Calculated properties

r²SCAN run on Hf3Au4Si2 (hafnium gold silicide) (P-62m) finished: atomic volume = 17.7 A^3/atom
r²SCAN+rVV10 run on C2H8Ag2ClN5O3S2 (P-1) finished: atomic volume = 11.7 A^3/atom [lab value: volume = 12.23 Å³/atom (173 K, diffraction)]
r²SCAN run on Pr3Pt3Sb4 (I-43d) finished: atomic volume = 24.9 A^3/atom
r²SCAN run on intermetallic Fe6NiIr (Cmmm) finished: atomic volume = 12.2 A^3/atom
r²SCAN run on InHfSbO6 (P-31c) finished: atomic volume = 12.4 A^3/atom
r²SCAN+rVV10 run on NaLiTlCl3 (sodium lithium thallium chloride) (P21/m) finished: atomic volume = 25.2 A^3/atom
r²SCAN run on intermetallic ScPtCuZn (F-43m) finished: atomic volume = 15.3 A^3/atom
r²SCAN+rVV10 run on Cs3TlU2Te6 (cesium thallium uranium telluride) (C2/m) finished: atomic volume = 41.2 A^3/atom
r²SCAN+U run on LaMgCrSnO6 (Pc) finished: atomic volume = 11.6 A^3/atom
r²SCAN run on SrAu8Bi3 (R3m) finished: atomic volume = 21.9 A^3/atom
r²SCAN run on Rh2TaIn (I4/mmm) finished: atomic volume = 16.0 A^3/atom
r²SCAN run on Co8Pt3 (C2/m) finished: atomic volume = 12.2 A^3/atom
r²SCAN run on Cs4CaPu3O12 (cesium calcium plutonium oxide) (Im-3m) finished: atomic volume = 16.8 A^3/atom
r²SCAN+rVV10 run on BaEuAu2As2 (P-3m1) finished: atomic volume = 25.0 A^3/atom
r²SCAN+U run on TlMnIn2O6 (P1) finished: atomic volume = 12.6 A^3/atom
r²SCAN+U run on Mn4Nb2O9 (manganese niobium oxide) (Cc) finished: atomic volume = 11.7 A^3/atom [lab value: Mn4Nb2O9 (P-3c1): volume = 11.77 Å³/atom (diffraction)]
r²SCAN run on Sc2Ir5AlB2 (scandium iridium aluminum boride) (P4/mbm) finished: atomic volume = 13.2 A^3/atom
r²SCAN+U run on Pu3I3Cl5 (P-62m) finished: atomic volume = 37.8 A^3/atom
r²SCAN run on intermetallic In5Ga2Sn5 (C2/m) finished: atomic volume = 25.6 A^3/atom
r²SCAN run on 2H-La2Co7 finished: atomic volume = 15.4 A^3/atom
r²SCAN run on Np2N3 (Ia-3) finished: atomic volume = 15.3 A^3/atom [lab value: volume = 15.10 Å³/atom (298 K, diffraction)]
r²SCAN+rVV10 run on C36H30Br2MnO2P2 (P1) finished: atomic volume = 11.1 A^3/atom
r²SCAN+U run on RbSrCrO4 (rubidium strontium chromium oxide) (P21/m) finished: atomic volume = 18.2 A^3/atom
r²SCAN run on Np2Rh3Ir3 (Pmmm) finished: atomic volume = 16.4 A^3/atom